monoclinic ZnPtZr$_{4}$ (C2/m)
functional: PET-OMAD-S (machine-learned potential)
E$_{f}$: -0.5 eV per atom

monoclinic ordered Zr$_{0.25}$Ti$_{0.75}$O$_{2}$ (C2/m)
functional: optB88-vdW
E$_{f}$: -3.5 eV per atom

hexagonal Ga$_{2}$AlB$_{3}$N$_{3}$As$_{3}$ (P$\bar{6}$2m)
functional: optB88-vdW
E$_{f}$: 0.0 eV per atom

orthorhombic NbTi$_{2}$N$_{3}$ (Immm)
functional: rVV10
remark: doubtful: it includes the strain energy of another functional's geometry
E$_{f}$: -1.5 eV per atom

hexagonal MoAs (P6$_{3}$/mmc)
functional: PBEsol
E$_{f}$: -0.3 eV per atom

rhombohedral PtNi$_{3}$As$_{8}$ (R$\bar{3}$)
functional: PET-OMat-S (machine-learned potential)
E$_{f}$: -0.3 eV per atom

hexagonal MoZrS$_{4}$ (P$\bar{6}$m2)
functional: RPBE
remark: doubtful: it includes the strain energy of another functional's geometry
E$_{f}$: -0.9 eV per atom

monoclinic AlInAsP (Cm)
functional: AM05
remark: doubtful: it includes the strain energy of another functional's geometry
E$_{f}$: -0.3 eV per atom

tetragonal Zr$_{3}$HfPb$_{4}$O$_{12}$ (I4mm)
functional: SevenNet-0 (machine-learned potential)
E$_{f}$: -2.5 eV per atom

cubic AlN (Fm$\bar{3}$m)
functional: SevenNet-l3i5 (machine-learned potential)
E$_{f}$: -1.3 eV per atom
experiment: AlN (P63mc): formation enthalpy = -318 kJ/mol (298 K, Kubaschewski thermochemical tables)

trigonal Nb$_{2}$TaHf$_{3}$N$_{6}$ (P3m1)
functional: r²SCAN
E$_{f}$: -1.5 eV per atom

chalcopyrite SnCdAs$_{2}$
functional: SevenNet-l3i5 (machine-learned potential)
E$_{f}$: -0.1 eV per atom
experiment: formation enthalpy = -60.7 kJ/mol

trigonal Al$_{3}$NiCoAg (P3m1)
functional: PET-OMat-S (machine-learned potential)
E$_{f}$: -0.3 eV per atom

trigonal Sn$_{2}$Mg$_{3}$SiN$_{6}$ (P31m)
functional: PBE+D3
E$_{f}$: -0.7 eV per atom

TiPtSi2 (P21/m)
functional: PBEsol
E$_{f}$: -0.6 eV per atom

VPt3Se8 (P-3m1), sheet, 1 layer
functional: LDA
remark: doubtful: it includes the strain energy of another functional's geometry
E$_{f}$: -0.2 eV per atom

cubic Co$_{2}$PdS$_{4}$ (Fd$\bar{3}$m)
functional: LDA
E$_{f}$: -0.7 eV per atom

tetragonal NbScO$_{4}$ (I4$_{1}$/a)
functional: PBEsol
remark: doubtful: it includes the strain energy of another functional's geometry
E$_{f}$: -3.2 eV per atom

Hf3Co2Ge3 (Cmcm)
functional: SevenNet-l3i5 (machine-learned potential)
E$_{f}$: -0.7 eV per atom

rhombohedral Al$_{9}$Sr$_{4}$Ba (R$\bar{3}$m)
functional: PBE+D3
remark: doubtful: it includes the strain energy of another functional's geometry
E$_{f}$: -0.3 eV per atom

monoclinic TiSc$_{2}$SiO$_{7}$ (Cm)
functional: PBE
remark: doubtful: it includes the strain energy of another functional's geometry
E$_{f}$: -3.2 eV per atom

trigonal Zr$_{2}$HfN$_{3}$ (P$\bar{3}$m1)
functional: PET-MAD-S 1.6 (machine-learned potential)
E$_{f}$: -2.0 eV per atom

orthorhombic TiZrHf$_{6}$O$_{16}$ (Amm2)
functional: r²SCAN
remark: doubtful: it includes the strain energy of another functional's geometry
E$_{f}$: -3.8 eV per atom

rhombohedral ordered In$_{1.5}$Ga$_{0.5}$S$_{3}$ (R3)
functional: LDA
E$_{f}$: -0.7 eV per atom